{"formula": "ordered Cd0.6Zn0.4Se0.4Te0.6", "sg": "No. 160", "xc": "DFT-PBEsol", "volume [Å³/atom]": 29.2}
{"formula": "ZrRb2BrCl5", "sg": "No. 107", "xc": "MS1", "volume [Å³/atom]": 32.2}
{"formula": "ordered BeZn0.25Cd0.75S0.5Te1.5", "sg": "No. 42", "xc": "DFT-HSE06", "volume [Å³/atom]": 25.2}
{"formula": "Hg6TeSSe4", "sg": "Cm", "xc": "PET-OMAD-S (machine-learned potential)", "volume [Å³/atom]": 29.1}
{"formula": "InBa2O4", "sg": "No. 139", "xc": "DFT-PBEsol", "volume [Å³/atom]": 16.6}
{"formula": "Co3Zn5Pt", "sg": "No. 44", "xc": "DFT-PBEsol", "volume [Å³/atom]": 12.4}
{"formula": "WSi3C4", "sg": "Cm", "xc": "DFT-r2SCAN", "volume [Å³/atom]": 11.1}
{"formula": "α-TeO2", "sg": "P41212", "xc": "DFT-r2SCAN", "volume [Å³/atom]": 14.9, "lab value": "volume 14.66 Å³/atom (diffraction)"}